| crystal | symmetry | system | functional | remark | result | measured |
|---|---|---|---|---|---|---|
| β-cristobalite-type GeO<sub>2</sub> | I-42d, no. 122 | - | r²SCAN | - | volume per atom 16.1 Å^3/atom | GeO2 (P42/mnm): volume 9.26 Å³/atom (diffraction) |
| NbNiIrPt | Pmmm, no. 47 | - | HISS | without LO-TO splitting | highest Γ-point phonon frequency 210 cm^-1 | - |
| NaCd<sub>2</sub>InSe<sub>2</sub>S<sub>2</sub> | Fmm2, no. 42 | - | HSE12 | - | calculated band gap 2.49 eV | - |
| ZnMoN<sub>2</sub> | P6<sub>3</sub>mc, no. 186 | +2% isotropic strain within the (10-10) plane | optB86b-vdW | - | average DOS within approximately ±0.2 eV of the Fermi level 0.043 states/eV per atom | - |
| Cs<sub>2</sub>MoF<sub>5</sub> | P4/mmm, no. 123 | - | LDA | not the ground state; doubtful: it includes the strain energy of another functional's geometry | E<sub>f</sub> -2.68 eV per atom | - |
| InAlSb<sub>2</sub> | P-4m2, no. 115 | +1.6% biaxial strain parallel to (001), zero out-of-plane strain | PET-MAD-S 1.6+D3(BJ) (machine-learned potential) | - | elastic strain energy 5.310 meV/atom; average of the two in-plane principal stresses (tension taken as positive) 1.633 GPa | - |
| Li2TiF6 | P-31m | - | DD-PBE0 | - | calculated minimum vertical band gap 9.294 eV | - |
| Ti<sub>2</sub>PdN | R3m, no. 160 | - | PBEsol+DMFT | - | largest lasting magnetic moment of any d shell in the paramagnetic regime 0.145 μB; largest instantaneous d-electron local moment 1.558 μB; quasiparticle mass renormalization 1.160 | - |
| Fe<sub>2</sub>Mn<sub>2</sub>Al | R-3m, no. 166 | - | r²SCAN | - | lowest optical phonon frequency at Γ (imaginary shown as negative) 175.3 cm^-1 | - |
| RuIr<sub>7</sub> | Fm-3m, no. 225 | - | BLYP | - | volume per atom 15.2 Å^3/atom | - |
| LuP₂O₄Cl | P4/mmm, no. 123 | - | PBEsol+D3 | - | average DOS within approximately ±0.2 eV of the Fermi level 0.056 states/eV per atom | - |
| In<sub>4</sub>PAsSb<sub>2</sub> | P-42m, no. 111 | - | GGA-PBEsol | without LO-TO splitting | highest Γ-point phonon frequency 278 cm^-1 | - |
| MgHg<sub>3</sub>ZnTe<sub>5</sub> | R3m, no. 160 | under 3 GPa pressure | HISS | - | volume per atom 31.3 Å^3/atom | - |
| CdZnIn<sub>4</sub>O<sub>8</sub> | R3m, no. 160 | - | r²SCAN-L | doubtful | hole effective mass m<sub>h</sub>* harmonically averaged over directions 1.520 mₑ | - |
| AgZnVO4 | I-4 | +0.8% biaxial strain in the (100) plane | HISS | - | volume per atom 15.6 Å^3/atom | - |
| TaNi<sub>5</sub> | F-43m, no. 216 | - | EAM (force field) | without LO-TO splitting | highest Γ-point phonon frequency 463 cm^-1 | - |
| Mg2Pb3 | R-3m | - | r²SCAN | - | volume per atom 27.4 Å^3/atom | - |
| TiAu<sub>5</sub> | Cmmm, no. 65 | under 10 GPa pressure | HSEsol | - | average DOS within approximately ±0.2 eV of the Fermi level 0.341 states/eV per atom; near-E<sub>F</sub> spin polarization 7.86 %; largest on-site spin moment 0.863 μB | - |
| Hf<sub>3</sub>Co<sub>6</sub>Al<sub>2</sub>In | Immm, no. 71 | - | LDA | doubtful: it includes the strain energy of another functional's geometry | E<sub>mix</sub> (ref. HfCo<sub>2</sub>Al and HfCo<sub>2</sub>In, both Fm-3m) 2.861 meV/atom | - |
| In<sub>4</sub>As<sub>3</sub>Sb | P-4m2, no. 115 | - | GGA-PBEsol | without LO-TO splitting | highest Γ-point phonon frequency 212 cm^-1 | - |
| Ca<sub>2</sub>Sn<sub>3</sub>O<sub>8</sub> | C2/m, no. 12 | - | r²SCAN | - | mean electronic dielectric constant ε<sub>∞</sub> 3.442; isotropically averaged refractive index n(λ → ∞) 1.855 | - |
| Sr<sub>3</sub>SSe<sub>2</sub> | P-3m1, no. 164 | ε_[1-100] = -0.5%, uniaxial | GGA-PBEsol | without LO-TO splitting | highest Γ-point phonon frequency 232 cm^-1 | - |
| Ga<sub>6</sub>PAs<sub>4</sub>Sb | P3m1, no. 156 | - | PET-OMat-S (machine-learned potential) | - | E<sub>f</sub> -0.28 eV per atom | - |
| AlNbO<sub>4</sub> | I4<sub>1</sub>md, no. 109 | strained +0.75% in shear between [001] and [100] | r²SCAN | without LO-TO splitting | highest Γ-point phonon frequency 866 cm^-1 | - |